Simulation summary

hybrid DFT (HSE06) run on Lu9Sr3O15N [Pm, #6] finished: E_f = -3.32 eV/atom
r²SCAN+U run on MoAgRb2F6 [Fm-3m, #225] finished: E_f = -2.62 eV/atom
DFT (PBE) run on Al2Pt3Ti3 [P63/mcm, #193] finished: E_f = -0.88 eV/atom
r²SCAN+rVV10 run on Ta2ScMgN5 [Cm, #8] finished: E_f = -1.51 eV/atom
r²SCAN+rVV10 run on EuGeF6 [R-3m, #166] finished: E_f = -3.32 eV/atom
DFT (r2SCAN) run on Be2Ir2Ca [I4/mmm, #139] finished: E_f = -0.52 eV/atom
DFT (r2SCAN) run on U3P3S [R3c, #161] finished: E_f = -1.39 eV/atom
r²SCAN+U run on LiMgNiF6 [Cmm2] finished: E_f = -2.81 eV/atom
r²SCAN+U run on Cs2MnF4 [Pnma] finished: E_f = -2.91 eV/atom
r²SCAN+D4 run on SbTe4SI3 [P21/m, #11] finished: E_f = -0.16 eV/atom
hybrid DFT (HSE06) run on FeMnK3S4 [P1, #1] finished: E_f = -1.17 eV/atom
r²SCAN+rVV10 run on Tl2CuPdCl6 [P21/m] finished: E_f = -0.91 eV/atom
DFT (r2SCAN) run on Ta2RbCsO6 [C2/m, #12] finished: E_f = -2.86 eV/atom
DFT (r2SCAN) run on Y4CAsS2 [I4/mmm, #139] finished: E_f = -1.72 eV/atom
HSEsol run on InBiCs2Cl6 [Fm-3m, #225] finished: E_f = -1.49 eV/atom
DFT (PBE) run on ZnIn2S4 [Cmmm] finished: E_f = -0.42 eV/atom
DFT (r2SCAN) run on LaOF [P-62m, #189] finished: E_f = -4.03 eV/atom [experimental value: LaOF (R-3m): formation enthalpy -1211 kJ/mol (powder, 298 K, oxide melt drop solution calorimetry)]
hybrid DFT (HSE06) run on NaSi2N3 [Cmc21, #36] finished: E_f = -1.10 eV/atom
DFT (r2SCAN) run on 1T-Lu2CCl2 finished: E_f = -1.82 eV/atom
DFT (r2SCAN) run on Pa2SrO6 [C2/c, #15] finished: E_f = -3.84 eV/atom
r²SCAN+rVV10 run on Cs4Cd2TeSe3 [Cm] finished: E_f = -1.19 eV/atom
r²SCAN+D4 run on VOF3 [P42nm, #102] finished: E_f = -2.88 eV/atom
r²SCAN+U run on Fe2SiO4 spinel finished: E_f = -2.19 eV/atom [experimental value: formation enthalpy -1472 kJ/mol (298.15 K)]
r²SCANh run on Ba3Hf2GeO9 [P-3m1] finished: E_f = -3.25 eV/atom
r²SCAN+rVV10 run on RhLa4Cl5 [Immm, #71] finished: E_f = -2.10 eV/atom
r²SCAN+rVV10 run on Pb2GaCl7 [P31m] finished: E_f = -1.36 eV/atom
r²SCAN+U run on Ra2BiFeO6 [Fm-3m] finished: E_f = -2.09 eV/atom
DFT (r2SCAN) run on TaFe2NiO6 [P1, #1] finished: E_f = -2.01 eV/atom
DFT (PBE) run on Ta3Pt [Pm-3n] finished: E_f = -0.42 eV/atom
hybrid DFT (HSE06) run on InSr2SbO6 [P21/c, #14] finished: E_f = -2.22 eV/atom
DFT (r2SCAN) run on RhCo2YSi2 [Imma, #74] finished: E_f = -0.80 eV/atom
DFT (r2SCAN) run on HgTl [Pm-3m] finished: E_f = -0.02 eV/atom